Computed values

- In₃Ni₂ [P3̄m1]: r²SCAN length of lattice vector a 4.378 Å, lattice parameter c 5.316 Å, ρ 8.693 g/cm3, avg. NN distance rNN 2.632 Å, minimum first-shell distance around Ni 2.631 Å, maximum first-shell Ni–neighbour separation r_max 2.942 Å; vs measured: a = 4.387, c = 5.295 Å (δ', D5_13)
- Pt₅W [P4/mmm], at 4 GPa: r²SCAN length of lattice vector a 2.751 Å, lattice parameter c 12.02 Å, ρ 21.17 g/cm3, avg. NN distance rNN 2.741 Å, minimum first-shell distance around Pt 2.732 Å, maximum first-shell Pt–neighbour separation r_max 2.854 Å
- thortveitite-type O₇Sc₂Si₂, at 10 GPa: r²SCAN length of lattice vector a 6.440 Å, cell parameter along the b axis 8.286 Å, lattice parameter c 4.617 Å, ρ 3.557 g/cm3, avg. NN distance rNN 1.691 Å; vs measured: O7Sc2Si2 (C2/m): a = 6.505, b = 8.501, c = 4.68 Å (295 K, powder X-ray diffraction, on the paper's own axes); O7Sc2Si2 (C2/m) at ambient pressure: density 3.39 g/cm³
- Cd₃STe₂ [P3m1]: PBEsol length of lattice vector a 4.435 Å, lattice parameter c 21.79 Å, ρ 5.590 g/cm3, avg. NN distance rNN 2.667 Å